Calculated properties

Hf2NbSi (space group P4/mmm) / HISS / volume per atom 18.6 Å^3/atom
trigonal ordered GaSe0.5S0.5 (space group P3m1), +1.5% uniaxial deformation along [1-100] / vdW-DF2 / volume per atom 26.3 Å^3/atom
L12 Pt3Mg / GGA-PBEsol / volume per atom 14.9 Å^3/atom; vs measured: Pt3Mg (P4/mmm): volume 14.00 Å³/atom (diffraction)
tetragonal SrAgZnSi2 (space group I-4m2) / HSE / volume per atom 19.8 Å^3/atom
tetragonal ZrInZn2 (space group I-4m2) / HISS / volume per atom 18.9 Å^3/atom
orthorhombic MgHfCuIn (space group Imm2) / r²SCAN / volume per atom 18.7 Å^3/atom
rhombohedral Y6MoO12 (space group R-3), +1.5% uniaxial deformation along [11-20] / r²SCAN / volume per atom 13.5 Å^3/atom
orthorhombic indium monoselenide (space group Pnnm) / r2SCAN50 / volume per atom 27.5 Å^3/atom
orthorhombic ordered W0.5Mo0.5Pt (space group Pmmm) / GGA-PBEsol / volume per atom 15.0 Å^3/atom
cubic NbMo2 (space group Fd-3m) / SevenNet-l3i5 (machine-learned potential) / volume per atom 17.3 Å^3/atom
orthorhombic In2AlSb3 (space group C222_1) / GGA-PBEsol / volume per atom 32.6 Å^3/atom
orthorhombic ordered Mg1.5Zn0.5Au (space group Cmmm) / GGA-PBEsol / volume per atom 17.2 Å^3/atom
orthorhombic Al3InN2PAs (space group Pmm2) / MACE-MPA-0 (machine-learned potential) (remark: doubtful: it relaxed to a cell whose proportions differ from the given one's by over 8%) / volume per atom 16.5 Å^3/atom
ZrNbGe2Sb2 (space group P4mm), -1% biaxial strain in the (001) plane / GGA-PBEsol / volume per atom 19.3 Å^3/atom
K2Li2PtO4 (space group C2/m), -0.5% uniaxial strain along [001] / GGA-PBEsol / volume per atom 11.9 Å^3/atom
hexagonal ScHf2B6 (space group P6/mmm) / r²SCAN / volume per atom 9.9 Å^3/atom
trigonal Pt3In2Cu (space group P-3m1) / HISS / volume per atom 16.7 Å^3/atom
Ti6PdPt (space group Pm-3) / optB86b-vdW / volume per atom 15.8 Å^3/atom
tetragonal titanium monosilicide (space group P4/mmm) / PET-OMAD-S (machine-learned potential) / volume per atom 14.0 Å^3/atom
orthorhombic Cu2In (space group Cmcm), (001) in-plane biaxial strain of +1.5% / PBEsol+D3(BJ) / volume per atom 14.2 Å^3/atom
orthorhombic Ti2WPd (space group Immm) / r2SCAN+rVV10 / volume per atom 15.3 Å^3/atom
hexagonal V4SnN2O (space group P-6m2) / PET-OMat-S (machine-learned potential) / volume per atom 11.7 Å^3/atom
monoclinic Cu2MgSiO4 (space group C2/m) / r2SCAN+D3(BJ) / volume per atom 10.0 Å^3/atom
rhombohedral Sn2AsS (space group R-3m), -1.2% uniaxial deformation along [11-20] / HISS / volume per atom 23.5 Å^3/atom
Y2HfO3 (space group I4/mmm) / revTPSS / volume per atom 13.1 Å^3/atom
GaAlN2 (space group P4/mmm), +2% biaxial strain in the (100) plane / PBEsol+D3(BJ) / volume per atom 9.0 Å^3/atom
tetragonal RbMgTlF4 (space group I4mm) / SevenNet-l3i5 (machine-learned potential) / volume per atom 17.2 Å^3/atom
BaRh6Si4 (space group P-6m2) / r2SCAN+SOC / volume per atom 15.1 Å^3/atom
orthorhombic Mn2FeNi (space group Pmm2) / MACE-MPA-0 (machine-learned potential) / volume per atom 10.9 Å^3/atom
TlInSeCl6 (space group I-4), -0.8% uniaxial strain along [001] / DFT-LDA / volume per atom 24.0 Å^3/atom
rhombohedral GaAl4P4As (space group R3m) / DFT-LDA / volume per atom 20.4 Å^3/atom
trigonal TiNi2Al3 (space group P-3m1) / GGA-PBEsol / volume per atom 13.3 Å^3/atom